Calculated properties

With MACE-MPA-0 (machine-learned potential), we obtain for PbSi2CGe2 [Imm2, No. 44] a bulk modulus K of 42 GPa.
When CaBr2 (Pnnm) is measured, the volume is 32.74 Å³/atom (diffraction). With DFT (PBEsol), we obtain for CaCl2-type calcium bromide a volume per atom of 32 A^3/atom.
Experimentally, HgSe (F-43m) has a shear modulus of 14.8 GPa (isotropic average of measured elastic constants), a C11 of 61 GPa (cubic), a C12 of 46.4 GPa (ultrasonic), a C44 of 22.7 GPa (zinc blende, 292 K, ultrasound) and a Poisson's ratio of 0.361 (isotropic average of measured elastic constants). Calculations on tiemannite (mercury selenide) with DFT-LDA yield a G_VRH of 14.89 GPa, a Young's modulus (Voigt–Reuss–Hill average) of 41.10 GPa, an elastic stiffness coefficient c11 of 67.25 GPa, an elastic stiffness coefficient c12 of 51.96 GPa, an elastic stiffness coefficient c44 of 23.22 GPa and a Poisson's ratio (Voigt–Reuss–Hill average) of 0.380.
Calculations on Ta2WRu [P4/mmm, No. 123] (+3% uniaxial strain along [110]) with PET-OMat-S (machine-learned potential) yield a lowest optical-branch frequency at the BZ center (negative for an imaginary mode) of 93.14 cm^-1.
Measurements on SrHfO3 (Pnma) find a density of 7.6 g/cm³ (orthorhombic perovskite) and a = 4.069 Å (perovskite, pseudocubic one-formula cell, on the paper's own axes). Calculations on SrHfO3 [Pnma] with DFT (PBEsol) yield a density of 7.740 g/cm³, an average nearest-neighbor distance ⟨d_NN⟩ of 2.162 Å, a lattice parameter a of 5.780 Å, a b-axis lattice constant of 8.126 Å, a c lattice constant of 5.739 Å and a shortest Hf nearest-neighbor distance of 2.077 Å.
Calculations on C15b MgCu4Sn with MACE-MPA-0 (machine-learned potential) yield an E_form of -0.1 eV/atom.
Calculations on IrCoAl2 [P4/mmm, No. 123] with DFT-LDA yield a DOS within ~0.2 eV of E_F of 0.369 states/eV per atom, a mean Fermi velocity ⟨v_F⟩ of 3.388 10⁵ m/s and a maximum local spin moment of 0.000 μ_B.
With r2SCAN meta-GGA, we obtain for Zn4TeSSe2 [P3m1, No. 156] a directionally averaged hole effective mass (harmonic mean) of 0.324 m0.
Calculations on MgZnSn2O6 [R3, No. 146] (at 6 GPa) with DFT (PBEsol) yield a volume per atom of 11 A^3/atom.
Calculations on In4Al2P5Sb [Pm, No. 6] (-3% uniaxial strain along [001]) with PET-OMAD-S (machine-learned potential) yield an E(ε) − E(0) of 6.988 meV atom⁻¹ and a σ (uniaxial, tension positive) of -2.962 GPa.
Calculations on Ag2AuSn [P3m1, No. 156] with DFT (PBE) (remark: doubtful) yield a DOS within ~0.2 eV of E_F of 0.302 states/eV per atom and a mean Fermi velocity ⟨v_F⟩ of 11.10 10⁵ m/s.
Calculations on LiBSe2 [R3m, No. 160] with PBE+D3(BJ) yield a volume per atom of 18 A^3/atom.
With HSEsol, we obtain for Mg3Hf2O7 [Cmc21, No. 36] a calculated VBM–CBM gap of 6.1 eV.
Calculations on WMoS3Se [P3m1, No. 156] (-1.5% uniaxial strain along [1-100]) with GFN1-xTB (tight binding) yield a volume per atom of 18 A^3/atom.
Experiment gives MgGeO3 (C2/c) at ambient pressure a volume of 10.88 Å³/atom (293 K, diffraction). Calculations on clinoenstatite-type magnesium metagermanate (at 4.5 GPa) with rigid-ion Morse (force field) yield a volume per atom of 11 A^3/atom.
Calculations on TiGe [F-43m, No. 216] with GW (G₀W₀@PBE) (remark: doubtful: the step to a band edge, which was taken from another method's bands, may not hold here) yield a calculated VBM–CBM gap of 0.5 eV.
Experiment gives SiO2 (amorphous) an electron mass of 0.5 m_e (film, tunnelling effective mass, thermally grown thin oxide, Fowler-Nordheim tunnelling). Calculations on orthorhombic tridymite (silica) [C2221, No. 20] (-1% biaxial strain in the (001) plane) with DFT (PBE) yield an electron effective mass m* of 0.54 m0.
Calculations on PbHfSb2S2 [P4mm, No. 99] with PET-MAD-S 1.6 (machine-learned potential) (remark: without LO-TO splitting) yield a maximum zone-center phonon frequency (no LO-TO splitting) of 279 cm^-1.
With PET-OMAD-S (machine-learned potential), we obtain for LiInBr2 [P4/mmm, No. 123] an E_form of -1.0 eV/atom.
Calculations on MnFePt6 [Fm-3m, No. 225] with r2SCAN meta-GGA (remark: not the ground state; doubtful) yield a spin polarization P close to the Fermi level of -1.36 %.
Calculations on LaCuAl3 [I4mm] with DFT (PBEsol) yield a DOS within ~0.2 eV of E_F of 0.287 states/eV per atom.
With PBE+D3(BJ), we obtain for Mo2ReS5Se [P3m1, No. 156] an E_form of -0.7 eV/atom.
With PET-OMat-S (machine-learned potential), we obtain for TlAlPAs [Pmm2, No. 25] (at 1 GPa) a volume per atom of 25 A^3/atom.
Measurements on unstrained Si3N4 (β (hP14), P63/m) find a = 7.608, c = 2.911 Å. Measurements on unstrained Si3N4 (β, P63/m) find a density of 3.1 g/cm³ (ceramic, hot-pressed). With DFT (PBEsol), we obtain for β-silicon nitride [P63/m, No. 176] (-0.5% uniaxial strain along [0001]) a lattice parameter a of 7.655 Å, a c lattice constant of 2.904 Å, a density of 3.161 g/cm³, an average nearest-neighbor distance ⟨d_NN⟩ of 1.740 Å, a distance from silicon to the closest atom in its first coordination shell of 1.738 Å and a d_max from Si to its first coordination shell of 1.746 Å.
Calculations on KGaF4 [I-4m2] with DFT (PBE) yield a Debye characteristic temperature from elastic data of 204.7 K.
In experiments on RbVCl3 (P63/mmc), a = 7.051, c = 5.985 Å (diffraction). Calculations on RbVCl3 [P63/mmc, No. 194] with DFT (PBE) yield a lattice parameter a of 7.143 Å, a c lattice constant of 6.241 Å, a density of 2.924 g/cm³, an average nearest-neighbor distance ⟨d_NN⟩ of 2.708 Å, a distance from rubidium to the closest atom in its first coordination shell of 3.573 Å and a d_max from Rb to its first coordination shell of 3.808 Å.
Calculations on ZrTi3O8 [C2/m, No. 12] (at 3 GPa) with PET-OMAD-S (machine-learned potential) yield a volume per atom of 11 A^3/atom.
With DFT (PBEsol), we obtain for InAl5N6 [P3m1] (at 15 GPa) (remark: without LO-TO splitting) a maximum zone-center phonon frequency (no LO-TO splitting) of 903 cm^-1.
With DFT-LDA, we obtain for ZrTiN2 [P-6m2] (-1.5% biaxial strain in the (0001) plane) a DOS within ~0.2 eV of E_F of 0.284 states/eV per atom, a mean Fermi velocity ⟨v_F⟩ of 4.461 10⁵ m/s, an E(ε) − E(0) of 10.13 meV atom⁻¹ and an avg. in-plane stress (+ = tension) of -9.981 GPa.
Calculations on SnSi3 [P3m1, No. 156] with GFN1-xTB (tight binding) yield a bulk modulus K of 74 GPa.
Calculations on LuTaO4 [P-4m2] with HSE06@PBE yield a calculated VBM–CBM gap of 4.5 eV.
With GLLB-SC, we obtain for PbHg2SeTe2 [Imm2, No. 44] (remark: doubtful) a directionally averaged hole effective mass (harmonic mean) of 0.505 m0.